First-principles data

NbAs (space group P4/nmm) by DFT-PBEsol => electron-phonon resistivity at 300 K 23.8 μΩ cm; vs observed: NbAs (I41md): resistivity = 281 μΩ cm (polycrystal, 300 K, four-probe)
CaZn2Ge2 (space group C2/m), on the lattice of SrZn2Ge2 by DFT (r2SCAN) (remark: doubtful) => electron-phonon resistivity at 300 K 63.4 μΩ cm
LaRuIrB<sub>2</sub> (space group I-4m2), same cell size and shape as LaRuCoB<sub>2</sub> by DFT-PBEsol => electron-phonon resistivity at 300 K 21.9 μΩ cm
BaSrCuAg (space group F-43m) by DFT (r2SCAN) => electron-phonon resistivity at 300 K 30.8 μΩ cm
LaIrGe (space group P6<sub>3</sub>/mmc) by DFT (r2SCAN) => electron-phonon resistivity at 300 K 70.5 μΩ cm
Nb2Cu (space group P4/nmm), on the lattice of Nb2Au by DFT-PBEsol => electron-phonon resistivity at 300 K 35.7 μΩ cm
Pt<sub>3</sub>Al (space group P-6m2) by DFT-PBEsol => electron-phonon resistivity at 300 K 6.0 μΩ cm
PdAl<sub>5</sub> (space group I4/mcm) by DFT-PBEsol => electron-phonon resistivity at 300 K 13.6 μΩ cm
V2W2CN3 (space group Pmm2) by DFT (r2SCAN) => electron-phonon resistivity at 300 K 35.5 μΩ cm
AgIr<sub>2</sub>Sn<sub>2</sub> (space group P-3m1) by DFT (r2SCAN) => electron-phonon resistivity at 300 K 14.0 μΩ cm
Zn<sub>3</sub>Al (space group Pm-3m) by DFT-PBEsol => electron-phonon resistivity at 300 K 4.2 μΩ cm
MoP (space group P-6m2), +0.75% shear strain between [11-20] and [1-100] by DFT (r2SCAN) => electron-phonon resistivity at 300 K 11.1 μΩ cm
HfRuGa<sub>5</sub> (space group P4/mmm) by DFT-PBEsol => electron-phonon resistivity at 300 K 21.6 μΩ cm
ordered Hf<sub>1.5</sub>Zr<sub>0.5</sub>CN (space group P4mm) by DFT (r2SCAN) => electron-phonon resistivity at 300 K 13.7 μΩ cm
BaPt<sub>2</sub>Al<sub>2</sub> (space group I4/mmm), same cell size and shape as BaPt<sub>2</sub>Zn<sub>2</sub> by DFT (r2SCAN) => electron-phonon resistivity at 300 K 20.4 μΩ cm
TaW2MoAs4 (space group Amm2) by DFT-PBEsol => electron-phonon resistivity at 300 K 24.4 μΩ cm